Calculations on HoFeO3 (Pnma) with PBE0 (remark: 4f levels left out) yield a theoretical electronic band gap of 4.4 eV. In experiments on it, the band gap is 2.07 eV (orthorhombic GdFeO3-type perovskite, powder, 300 K, UV-Vis-NIR absorption).

Calculations on cubic ThO₂ (No. 225) with optB86b-vdW yield a bulk modulus B0 of 197 GPa. In the lab, it shows a bulk modulus of 196 GPa (fluorite, 298 K).

Calculations on rutile MgF₂ with revTPSS yield a modulus of elasticity in shear (isotropic) of 51.3 GPa, an aggregate Young's modulus of 131 GPa, an orientation-averaged Poisson's ratio of 0.273, a stiffness matrix element C11 of 130 GPa, a stiffness matrix element C12 of 84.7 GPa and a stiffness matrix element C13 of 60.4 GPa. In experiments on it, the shear modulus is 54.5 GPa (polycrystal), the Young's modulus is 138.5 GPa (tetragonal), the Poisson's ratio is 0.276 (single crystal), the C11 is 138 GPa (single crystal), the C12 is 87 GPa (tetragonal, single crystal, 298 K) and the C13 is 61.5 GPa (tetragonal, single crystal, 298 K).

With HSE06, we obtain for double perovskite FeNaCs₂Cl₆ (No. 225) an a of 10.448 Å. Experimentally, FeNaCs2Cl6 (Fm-3m) has a = 10.333 Å (X-ray powder diffraction).

With r2SCAN, we obtain for tetragonal WBaO₄ an a of 5.662 Å and a lattice constant c of 12.741 Å. When it is measured, a = 5.613, c = 12.72 Å (tetragonal).

Calculations on full-Heusler MnRu₂Si with SCAN yield a heat of formation of -0.6 eV/atom.

With revPBE+D3, we obtain for GdC2 (I4/mmm) (remark: in its own antiferromagnetic order) a net magnetization of 0.0 Bohr magnetons per atom.

With SCAN, we obtain for C14 Mg₂Ca a heat of formation of -0.1 eV/atom. Experiment gives it a formation enthalpy of -40.18 kJ/mol (calorimetry).

With LAK, we obtain for inverse spinel Fe₂CoO₄ (No. 74) a net magnetization of 0.4 Bohr magnetons per atom. As measured, Fe2CoO4 (spinel, Fd-3m) has a saturation moment per atom of 0.521 μB (single crystal, 10 K, flux-grown bulk crystal, partially inverse spinel).

With BEEF-vdW, we obtain for β1-Ni₃Si a modulus of elasticity in shear (isotropic) of 100 GPa, an aggregate Young's modulus of 258 GPa, an orientation-averaged Poisson's ratio of 0.288, a stiffness matrix element C11 of 296 GPa, a stiffness matrix element C12 of 156 GPa and a stiffness matrix element C13 of 156 GPa. In the lab, Ni3Si (Pm-3m) shows a Young's modulus of 139.3 GPa.

With SCAN, we obtain for ThS (Fm-3m) a heat of formation of -2.0 eV/atom. In the lab, it shows a formation enthalpy of -395.4 kJ/mol (298.15 K).

Calculations on YbAgGe (P-62m) with BLYP yield an a of 7.381 Å and a lattice constant c of 4.322 Å. Experiment gives it a = 7.05, c = 4.14 Å (ZrNiAl type, 298 K).